Simulation summary

## cubic Ti3Sn (No. 221)
r2SCAN+SOC results
remark: doubtful: the average over energy may be far from the value at the Fermi level itself, and can even change the other way
density of electronic states g(E) within roughly 0.2 eV on either side of the Fermi level: 1.217 states/eV per atom

## weberite-type Ag2Te2O7, (001) plane strained biaxially by +1.5%, remaining dimensions unchanged
DFT (r2SCAN) results
remark: doubtful: the average over energy may be far from the value at the Fermi level itself, and can even change the other way
density of electronic states g(E) within roughly 0.4 eV on either side of the Fermi level: 0.314 states/eV per atom

## orthorhombic LaYAl2O6 (No. 44), -0.8% uniaxial strain parallel to [100]
DFT (r2SCAN) results
energy relative to the unstrained structure: 0.816 meV atom⁻¹
tension-positive uniaxial stress: -2.869 GPa

## hexagonal Ta2Fe3Co (No. 194)
MACE-MPA-0 (machine-learned potential) results
remark: without LO-TO splitting
highest phonon wavenumber at q = 0 (without LO–TO splitting): 276 cm⁻¹

## Ru
MACE-MPA-0 (machine-learned potential) results
modulus of rigidity (Hill average): 215.4 GPa
E_Hill: 537.5 GPa
total energy with respect to the face-centered cubic phase: -116.2 meV atom⁻¹
ν (Hill average): 0.248
isotropic aggregate VP: 7.285 km s⁻¹
polycrystalline transverse sound velocity: 4.218 km s⁻¹
experiment: shear modulus = 172 GPa, Young's modulus = 412 GPa (approximate), Poisson's ratio = 0.25 (hcp), longitudinal speed of sound = 6.78 km/s (single crystal, 295 K), transverse speed of sound = 3740 m/s (hcp)

## tetragonal LaAgOSe (No. 129)
DFT (r2SCAN) results
bulk modulus: 74 GPa

## monoclinic CuZnGaSe3 (No. 8), 57% unlike-species pairs, Cm ordering
BEEF-vdW results
calculated energy band gap: 0.00 eV

## monoclinic C7H5P (No. 7)
r2SCAN+D3(BJ) results
bulk modulus: 8 GPa

## monoclinic Cu2Al2GeO6 (No. 12)
SevenNet-l3i5 (machine-learned potential) results
modulus of rigidity (Hill average): 52.00 GPa
E_Hill: 137.6 GPa
ν (Hill average): 0.323
isotropic aggregate VP: 6.540 km s⁻¹
polycrystalline transverse sound velocity: 3.347 km s⁻¹
Debye temperature from elastic constants: 496.4 K

## LiScPb2O6 (R3)
DFT-PBEsol results
heat of formation: -1.76 eV/atom

## C4H10Se (P21), at 3 GPa
HSE06+D3(BJ) results
calculated smallest direct gap: 4.489 eV
directionally averaged hole effective mass (harmonic mean): 2.869 m_0

## monoclinic LaAlTeSe (No. 6)
DFT (r2SCAN) results
mean atomic volume: 27.5 A^3/atom